Calculated properties

BaB2S4 [Cc], neutral V_B defect (3-fold site), 28-atom simulation cell, with respect to the elemental phases by DFT-PBEsol => formation enthalpy 2.69 eV
ordered Mg0.25Cd0.5Zn0.25O [P3m1], neutral V_Zn defect, 32-atom simulation cell, with respect to the elemental phases by DFT (LDA) (remark: doubtful: it includes the strain energy of another functional's geometry) => formation enthalpy 6.12 eV
ordered Mg0.5Zn0.5S0.75Se0.25 [P3m1], neutral Se_S defect (next to 3 Mg and 1 Zn), 32-atom simulation cell, with respect to the elemental phases by PET-OMAD-S (machine-learned potential) => formation enthalpy 0.52 eV
SnSi9C2 [Cm], neutral H interstitial, 36-atom cell, from the pure elements by DFT-PBE (remark: doubtful: it includes the strain energy of another functional's geometry) => formation enthalpy 0.24 eV
ordered GaP0.5As0.5 [P-4m2], neutral P_As defect, 32-atom simulation cell, with respect to the elemental phases by PET-OMat-S+D3(BJ) (machine-learned potential) => formation enthalpy -0.23 eV
TaW2MoN4 [P3m1], neutral V_N defect (next to 3 Mo and 1 W), 32-atom simulation cell, with respect to the elemental phases by PET-OMat-S (machine-learned potential) => formation enthalpy 1.41 eV
InSb-I, neutral V_Sb defect, antimony-rich, 32 atoms/cell by DFT (LDA) => formation enthalpy 2.57 eV
ordered TiSi0.75Ge0.25 [Fmmm], neutral V_Ge defect, 32-atom simulation cell, with respect to the elemental phases by PET-OMat-S (machine-learned potential) => formation enthalpy 1.79 eV
ScInSiGeO7 [P1], neutral O_i defect, 33-atom simulation cell, with respect to the elemental phases by SevenNet-0 (machine-learned potential) => formation enthalpy 1.56 eV
Hf2TiVO8 [P2/m], neutral V-on-Hf antisite, 24-atom cell, from the pure elements by RPBE (remark: doubtful: it includes the strain energy of another functional's geometry) => formation enthalpy 3.29 eV
ordered ZrS1.5Te0.5 [P3m1], neutral V_S defect (site 1 of 3), 24-atom simulation cell, with respect to the elemental phases by PBE+D3(BJ) => formation enthalpy 2.12 eV
ordered MoS0.75Se0.75Te0.5 [P3m1], neutral Se_S defect (site 1 of 3), 36-atom simulation cell, with respect to the elemental phases by PBE+D3(BJ) => formation enthalpy 0.39 eV
In2ScAlO6 [P-6m2], neutral V_Sc defect, 40-atom simulation cell, with respect to the elemental phases by DFT-PBE (remark: doubtful: it includes the strain energy of another functional's geometry) => formation enthalpy 12.77 eV
demicheleite-(Cl) (BiSCl), neutral S_Cl defect, 24-atom simulation cell, with respect to the elemental phases by DFT (LDA) (remark: doubtful: it includes the strain energy of another functional's geometry) => formation enthalpy 2.42 eV
Pt [Fm-3m], neutral Pt vacancy, 27-atom cell, from the pure elements by MACE-MPA-0 (machine-learned potential) => formation enthalpy 0.85 eV; vs experiment: Pt (Fm-3m): vacancy formation energy 1.35 eV (by positron annihilation)
HfCl4 [P-1], neutral V_Hf defect, chlorine-rich, 30 atoms/cell by DFT-r2SCAN (remark: doubtful: it includes the strain energy of another functional's geometry) => formation enthalpy 1.10 eV
LuCu5 [I-4m2], neutral V_Cu defect (16-fold site), biaxially strained by -2% in the (001) plane, supercell of 24 atoms, copper-rich by PET-OMat-S (machine-learned potential) => formation enthalpy 1.12 eV
Be2Li [Fd-3m], neutral Be vacancy, 48-atom cell, Be-rich by DFT-PBE => formation enthalpy 1.33 eV
PtPdGeSi [Pmn21], neutral N_i defect, 32-atom simulation cell, with respect to the elemental phases by PET-OMAD-S (machine-learned potential) => formation enthalpy 1.85 eV
half-Heusler NbFeSb, neutral V_Fe defect, 24-atom simulation cell, with respect to the elemental phases by PET-OMat-S (machine-learned potential) => formation enthalpy 2.41 eV
MnB2 [P6/mmm], neutral C_i defect, boron-rich, 24 atoms/cell by DFT-r2SCAN (remark: not the ground state; doubtful: it includes the strain energy of another functional's geometry) => formation enthalpy 5.80 eV
orthorhombic SrH2, neutral Li_i defect, hydrogen-rich, 24 atoms/cell by DFT-r2SCAN => formation enthalpy 1.86 eV
WMo [C2/m], neutral W vacancy (next to 2 Mo and 6 W), 24-atom cell, Mo-rich by DFT-PBEsol => formation enthalpy 3.39 eV
In2CO [R3m], neutral O_i defect, 28-atom simulation cell, with respect to the elemental phases by r2SCAN+D3(BJ)-ATM (remark: doubtful: it includes the strain energy of another functional's geometry) => formation enthalpy -1.42 eV
GaAlNAs [P3m1], neutral Al_Ga defect (4-fold site), 32-atom simulation cell, with respect to the elemental phases by r2SCAN+D3(BJ) (remark: doubtful: it includes the strain energy of another functional's geometry) => formation enthalpy -1.58 eV
TaNbN2 [P-3m1], neutral B interstitial, under +1.2% of biaxial strain in the (0001) plane, 32-atom cell, from the pure elements by PET-OMat-S (machine-learned potential) => formation enthalpy 3.95 eV
ordered Sn0.25Si0.25Ge0.5 [P1], neutral V_Si defect (site 3 of 3), 24-atom simulation cell, with respect to the elemental phases by WC (remark: doubtful: it includes the strain energy of another functional's geometry) => formation enthalpy 0.59 eV
La2LuScO6 [Pm], neutral V_O defect (site 4 of 6), 30-atom simulation cell, with respect to the elemental phases by DFT-PBE (remark: doubtful: it includes the strain energy of another functional's geometry) => formation enthalpy 6.34 eV
C15 Au2Bi, neutral V_Au defect, gold-rich, 24 atoms/cell by MS2 (remark: doubtful: it includes the strain energy of another functional's geometry) => formation enthalpy 1.13 eV
InGaNAs [R3m], neutral N_i defect, (0001) biaxial strain ε = -1% (indexed on the ordered crystal's axes), 28 atoms per cell, elemental reference states by PET-MAD-S 1.6 (machine-learned potential) => formation enthalpy 2.70 eV
SrCu2Sb2 [P4/nmm], neutral Sr_i defect, 30-atom simulation cell, with respect to the elemental phases by DFT-PBE (remark: doubtful: it includes the strain energy of another functional's geometry) => formation enthalpy 3.84 eV
LiCaMg2 [P4/mmm], neutral Li-on-Mg antisite, 32-atom cell, from the pure elements by DFT-PBE => formation enthalpy 0.12 eV